Computed values

PBE run on PbS3Zr (P4mm) finished: theoretical energy gap = 1.17 eV
r2SCAN+D3(BJ)-ATM run on O6Sr2TiZr (I4/m), -0.5% uniaxial strain along [001] finished: theoretical energy gap = 3.11 eV
PBE run on ZrTiS2Se2, sheet, +1% uniaxial strain in its plane, at right angles to a shortest lattice vector (remark: doubtful: the gap is so narrow that the bands may be crossed or inverted) finished: theoretical energy gap = 0.12 eV
HSE06@PBE run on K5AgS3 (P-62m), +1% biaxial strain in the (0001) plane finished: theoretical energy gap = 2.05 eV
HSE06@PBE run on SSe2Zn3 (P3m1), +1% uniaxial strain along [1-100] finished: theoretical energy gap = 2.44 eV
HSEsol run on InAlAsSb (P3m1), on the lattice of GaAlAsSb finished: theoretical energy gap = 1.02 eV
PW91 run on Zn2SeTe (P3m1), at 8 GPa finished: theoretical energy gap = 0.89 eV; vs measured: ZnSe0.5Te0.5 (alloy, F-43m) at ambient pressure: band gap = 2.3 eV
HSE06 run on matlockite-type BrFSr (P4/nmm), -3% uniaxial strain along [110] finished: theoretical energy gap = 6.31 eV
WC run on LaNaO6Zr2 (Pmma), Pmma order with 33% unlike pairs finished: theoretical energy gap = 3.54 eV
PBEsol run on spinel CdCr2O4, spins ferromagnetic finished: theoretical energy gap = 0.85 eV
PBE0@PBE run on InGaAlAs3 (Cm) finished: theoretical energy gap = 1.93 eV
mBJ run on NbO4Y (Cmmm), at 1.5 GPa finished: theoretical energy gap = 3.19 eV; vs measured: NbO4Y (C2/c) at ambient pressure: optical gap = 4.4 eV (luminescence excitation spectrum)
WC run on rhombohedral GeTe, -0.8% biaxial strain in the (11-20) plane finished: theoretical energy gap = 0.29 eV; vs measured: unstrained GeTe (distorted rock salt, R3m): band gap = 0.6 eV
GW (G0W0 from PBE) run on IMgScSe2 (I-4m2) finished: theoretical energy gap = 3.17 eV
PBE0@PBE run on Al4TeSe2S (P3m1) finished: theoretical energy gap = 1.87 eV
PBEsol run on AlAs3In2 (I-4m2) finished: theoretical energy gap = 0.26 eV
r2SCAN run on GeSiTi2 (C2/m), +2% biaxial strain in the (001) plane finished: theoretical energy gap = 0.00 eV
PBE run on KBiO2 (R-3m), on the lattice of RbBiO2 finished: theoretical energy gap = 0.94 eV
HSE06@PBE run on SSe3SnZr (P3m1), +2.4% biaxial strain in the (0001) plane finished: theoretical energy gap = 1.28 eV
vdW-DF-C09 run on Li7Pb2 (Cmmm), -0.75% uniaxial strain along [100] finished: theoretical energy gap = 0.00 eV
PBE run on AgN4Sc2Ti (P-6m2), -0.5% biaxial strain in the (0001) plane finished: theoretical energy gap = 0.00 eV
PBE run on CMoN4Ti4 (Imm2), +1.5% uniaxial strain along [010] finished: theoretical energy gap = 0.00 eV
GW (G0W0 from PBE) run on zinc-blende InP, +2.4% biaxial strain in the (110) plane finished: theoretical energy gap = 0.56 eV; vs measured: unstrained InP (cubic (-43m), F-43m): band gap = 1.35 eV
HSE06 run on O4ScTa (Cmmm), -3% biaxial strain in the (100) plane, other dimensions held finished: theoretical energy gap = 4.08 eV